Computed values

## Mn7SiO12 [I41/acd]
LDA results
unit-cell edge length a: 9.246 Å
c: 18.225 Å
experiment: a = 9.427, c = 18.695 Å (diffraction)